Simulation summary

V<sub>6</sub>SeS<sub>11</sub> in Pmn2<sub>1</sub>, #31 / r²SCAN+rVV10 / volume 17.9 Å³ per atom
ZrNi4P2 in P42/mnm / r²SCAN+rVV10 / volume 11.9 Å³ per atom
ScCo6Ge6 in P6/mmm / GGA-PBE / volume 13.2 Å³ per atom
KLiMn2As2 in P4/nmm / r²SCAN / volume 21.4 Å³ per atom
intermetallic YNiAl<sub>2</sub> in Cmcm, #63 / GGA-PBE / volume 17.9 Å³ per atom
sodium gadolinium titanium oxide NaGdTiO<sub>4</sub> in Ama2, #40 / r²SCAN+U / volume 15.2 Å³ per atom
lanthanum bromide LaBr in Pm-3m, #221 / GGA-PBE / volume 27.3 Å³ per atom
Na2Yb2Bi2F in I4/mmm / r²SCAN / volume 28.3 Å³ per atom
barium manganese nitride BaMnN<sub>2</sub> in I-42d, #122 / r²SCAN / volume 15.6 Å³ per atom
HfGeF<sub>6</sub> in Fm-3m, #225 / r²SCAN0 / volume 18.9 Å³ per atom
magnesium molybdenum oxide MgMoO<sub>4</sub> in C2/m, #12 / r²SCAN+U / volume 19.2 Å³ per atom
URhC2 in P4/nmm / r²SCAN / volume 12.6 Å³ per atom
lithium iron arsenide LiFe<sub>3</sub>As<sub>2</sub> in P4mm, #99 / GGA-PBE / volume 13.7 Å³ per atom
IrCsS2 in P63/mmc, #194 / r²SCAN / volume 22.5 Å³ per atom
A15 Nb<sub>3</sub>Ga in Pm-3n, #223 / GGA-PBE / volume 17.4 Å³ per atom [observed: volume = 17.21 Å³/atom (diffraction)]
Cs<sub>3</sub>CoO<sub>3</sub>(O<sub>3</sub>) in C2/m, #12 / r²SCAN+U / volume 22.3 Å³ per atom
IrBr3 in R-3 / r²SCAN+D4 / volume 26.5 Å³ per atom [observed: IrBr3 (C2/m): volume = 25.96 Å³/atom (diffraction)]
ZnCoAl4O8 in F-43m / r²SCAN+U / volume 9.5 Å³ per atom
Na<sub>3</sub>(CO<sub>3</sub>)F in I2<sub>1</sub>2<sub>1</sub>2<sub>1</sub>, #24 / r²SCAN / volume 12.2 Å³ per atom
NaCuCo2O4 in P63/mmc / r²SCAN / volume 9.5 Å³ per atom
MnCoCuF6 in C2/c, #15 / r²SCAN+U / volume 11.8 Å³ per atom
MoFeP2 in P63/mmc, no spin / r²SCAN / volume 13.0 Å³ per atom
magnesium tin phosphide MgSnP<sub>2</sub> in P-4m2, #115 / r²SCANh / volume 24.7 Å³ per atom
Ba3CdTa2O9 in P-3m1 / HSE / volume 14.5 Å³ per atom